Simulation summary

CrNiTe2 (P-3m1) (+3% uniaxial strain along [11-20]) was studied in PBEsol, where its near-Fermi-level density of states (DOS, window half-width ≈ 0.2 eV) equals 0.682 states/eV per atom, its mean Fermi speed equals 3.842 10⁵ m/s, its spin polarization near E_F equals 30.24 %, its largest single-site spin moment (m_max) equals 2.842 μ_B, its E(ε) − E(0) equals 4.282 meV/atom and its tension-positive uniaxial stress equals 2.370 GPa. Within PBE+D3(BJ), Hf3Zr2S10 (C2/m) (-1% uniaxial strain along [010]) is found to have a first-shell Zr bond distance (max.) of 2.560 angstrom and an average strain perpendicular to the loading direction of 0.169 %. Within PBE, a sheet of SnGeTe4 is found to have an enthalpy of formation of 0.02 eV atom⁻¹. YbMg2Bi2 (P-3m1) (+2.4% biaxial strain in the (0001) plane, other dimensions held) was studied in HSE06 (remark: 4f levels left out), where its calculated VBM–CBM gap equals 0.59 eV. Measurements on unstrained YbMg2Bi2 (P-3m1) find a band gap of 0.3 eV (powder, thermal gap from Arrhenius fit of intrinsic resistivity). Within MACE-MPA-0 (machine-learned potential), CaAg5 (P6/mmm) is found to have a C44 of 23.62 GPa, a Voigt-Reuss-Hill Poisson ratio ν_VRH of 0.308, a longitudinal wave velocity of the polycrystalline aggregate of 3.547 km s⁻¹, a transverse sound velocity v_t of the polycrystalline aggregate of 1.868 km s⁻¹ and a Debye temperature Θ_D from the average sound velocity of 222.9 K. Within PBE, Ag2In2IClBr2 (P4mm) is found to have a V/N of 37.3 A^3/atom. Within PBE+D3(BJ), CuSiO3 (Pmn2_1) (at 1.5 GPa) is found to have a calculated VBM–CBM gap of 0.00 eV. In experiments on CuSiO3 (dehydrated dioptase, R-3) at ambient pressure, the band gap is 3.52 eV (powder, 300 K, UV-VIS reflectance). Within PBE+D3(BJ), GeSSe (P3m1) is found to have a lowest zone-centre optic mode frequency (negative when imaginary) of 22.90 cm⁻¹. MoCoIr (Imma) was studied in SevenNet-l3i5 (machine-learned potential), where its compression modulus equals 262 GPa. Within LDA, Bi (C2/m) is found to have a V/N of 31.8 A^3/atom. In the lab, Bi (R-3m) shows a volume of 34.99 Å³/atom (4 K, diffraction). Within PBE, CdSnAl4O8 (C2/m) is found to have an effective mass of electrons of 0.79 m_0. HfZrTi2N4 (Cmme) was studied in PW91, where its near-Fermi-level density of states (DOS, window half-width ≈ 0.4 eV) equals 0.394 states/eV per atom. Ce2RuInO6 (P4/mmm) was studied in LDA (remark: doubtful), where its near-Fermi-level density of states (DOS, window half-width ≈ 0.2 eV) equals 1.721 states/eV per atom, its spin polarization near E_F equals 82.79 % and its largest single-site spin moment (m_max) equals 0.935 μ_B. ScGa2AlO6 (R3) (R3 order with 54% unlike pairs) was studied in PBE, where its effective mass of electrons equals 0.37 m_0. Within r2SCAN, Al2ScInN4 (P2/m) (+1.6% uniaxial strain along [001]) (remark: doubtful) is found to have a harmonic average of the effective mass of holes over crystal directions of 0.681 m_0. B4N2AsP (P1) (+1% uniaxial strain along [001]) was studied in PBE, where its V/N equals 10.4 A^3/atom. Within PBE, HfSe2 (P2_1/c) is found to have a lowest zone-centre optic mode frequency (negative when imaginary) of 47.64 cm⁻¹. La2HfN2Se2 (P-6m2) was studied in MACE-MPA-0 (machine-learned potential), where its V/N equals 21.3 A^3/atom. Within PBE, Lu2MnFe3 (P3m1) is found to have a net magnetic moment μ of 0.00 Bohr magnetons per atom. Within PBE, AuSbAsCl (P3m1) (at 2 GPa) is found to have a calculated VBM–CBM gap of 0.00 eV. Within RPBE, cubic perovskite YAlO3 (Pm-3m) is found to have a calculated minimum direct band gap of 3.511 eV. LiCuAsCl (Pmmn) was studied in PBE+D4 (remark: doubtful: it includes the strain energy of another functional's geometry), where its enthalpy of formation equals -0.68 eV atom⁻¹. Within SevenNet-l3i5 (machine-learned potential), In7P4As2Sb (Cm) is found to have a V/N of 28.6 A^3/atom. Within PBE+D3(BJ), WMoS4 (P-6m2) (-1% uniaxial strain along [11-20]) (remark: without LO-TO splitting) is found to have a top zone-centre optical mode of 469 cm⁻¹.